Simulation summary

Crystal & Space group & Method & Cell volume per atom [Å3/atom] & experiment \\
\hline
potassium nickel arsenide K2NiAs2 & Cmcm & r2SCAN & 25.5 & volume = 26.32 Å³/atom (diffraction) \\
GeSiO4 & R3 & r2SCAN & 19.1 & - \\
cobalt nickel hydride CoNiH2 & P4/mmm & r2SCAN & 6.4 & - \\
sodium chromium selenide NaCr5Se8 & C2/m & r2SCAN & 20.9 & - \\
intermetallic Pt2Sn3 & P6_3/mmc & r2SCAN & 23.6 & volume = 21.08 Å³/atom (diffraction) \\
lanthanum actinium chloride LaAcCl6 & Pmma & r2SCAN+rVV10 & 25.8 & - \\
rubidium palladium iodide Rb2PdI5 & C2/m & r2SCAN+rVV10 & 41.2 & - \\
rubidium cobalt oxide RbCoO3 & P6_3/mmc & r2SCAN & 14.7 & - \\
lanthanum manganese carbide LaMnC & P4_2/nnm & r2SCAN & 19.2 & - \\
lithium hydroxide (LiOH) & Cc & r2SCAN+rVV10 & 7.5 & LiOH (P4/nmm): volume = 9.08 Å³/atom (diffraction) \\
lithium silver fluoride LiAgF4 & I4/mcm & r2SCAN & 11.7 & - \\
sodium calcium tin selenide Na2CaSnSe4 & P2/m & r2SCAN+rVV10 & 24.7 & - \\
TlSrF3 & P4/nmm & HSE06 & 20.3 & - \\
SrSnS3 & Pnma & r2SCAN & 23.0 & - \\
ordered Rb0.5K1.5PtC2 & P6_3mc & r2SCAN & 24.3 & - \\
LaCrTeO6 & P-31c & r2SCAN+rVV10 & 13.3 & - \\